DFT results

According to GLLB-SC, cubic double perovskite Ba2BiSbO6 has a calculated minimum vertical band gap of 4.261 eV.
According to DFT-PBE, InGaPAs (R3m, #160) has a formation enthalpy of -0.3 eV atom⁻¹.
At the SevenNet-l3i5 (machine-learned potential) level, BiInO2S (I4mm, #107) shows a formation enthalpy of -1.0 eV atom⁻¹.
At the MACE-MPA-0+D3(BJ) (machine-learned potential) level, β-InSe (at 1.5 GPa) (remark: without LO-TO splitting) shows a highest phonon wavenumber at q = 0 (without LO–TO splitting) of 230 cm⁻¹. In experiments on InSe (P63/mmc) at ambient pressure, the highest zone-centre phonon is 226.7 cm⁻¹ (single crystal, Raman).